First-principles data

Compound; Space group; System; Method; Remark; Result; experimental value
LaFeO3; Imma; -0.8% biaxial strain in the (001) plane; DFT (r2SCAN); -; cell volume per atom 12.1 Å³ per atom; unstrained LaFeO3 (Pnma): volume = 12.14 Å³/atom (275 K, diffraction)
Ni₄Pd₄Fe; I4/mmm; biaxially strained by -3% in the (110) plane; PET-OMat-S (machine-learned potential); -; "ΔE vs. the undeformed cell 16.01 meV per atom; direction-averaged in-plane stress σip (positive for tension) -6.872 GPa"; -
Ne; Fm3̄m; -; N12-SX; -; theoretical Eg^dir 14.76 eV; Ne (Fm-3m): band gap = 21.58 eV (at an unstated temperature, by optical transmission, on a film)
Zn2PtO4; Cmmm; -; DFT (LDA); doubtful: it includes the strain energy of another functional's geometry; formation enthalpy -1.25 eV/atom; -
Ti2NbTe4; C2/m; +2.25% biaxial strain in the (001) plane; DFT-PBEsol; -; net spin moment 0.12 μ_B/atom; -
Al₃NiPt₂Hf₃; P6̄2m; uniaxial strain ε = +1.6% along [0001]; DFT (LDA); -; cell volume per atom 16.1 Å³ per atom; -
TaYMg₂O₆; R3; -; DFT (r2SCAN); -; bulk modulus B 151 GPa; -
HfGe₂SiO₈; Cmmm; -; LAK; doubtful: it includes the strain energy of another functional's geometry; formation enthalpy -2.55 eV/atom; -
L10 PtNi; P4/mmm; shear strain of +3% between the [001] and [100] directions; r2SCAN+rVV10; -; theoretical band gap Eg 0.00 eV; unstrained Pt0.5Ni0.5 (alloy, disordered fcc, Fm-3m): band gap = 0 eV (a metal, no gap)
CuPtWNb; Pmm2; -; optB88-vdW; -; "density of electronic states g(E) within roughly 0.2 eV on either side of the Fermi level 0.707 states/eV per atom; mean Fermi velocity ⟨vF⟩ 3.874 10⁵ m/s"; -
Ti₃HfP₂; I4mm; -; hybrid DFT (HSE06); -; "density of electronic states g(E) within roughly 0.2 eV on either side of the Fermi level 0.381 states/eV per atom; Hill shear modulus 89.31 GPa; Young's modulus E in the Hill approximation 227.5 GPa; C11 247.4 GPa; C12 142.3 GPa; C13 97.55 GPa"; -
Sn₇S₂Se₂Te₃; C2/m; uniaxial strain ε = +1.5% along [100]; DFT-PBEsol; -; "ΔE vs. the undeformed cell 1.626 meV per atom; σ (uniaxial, tension positive) 1.249 GPa"; -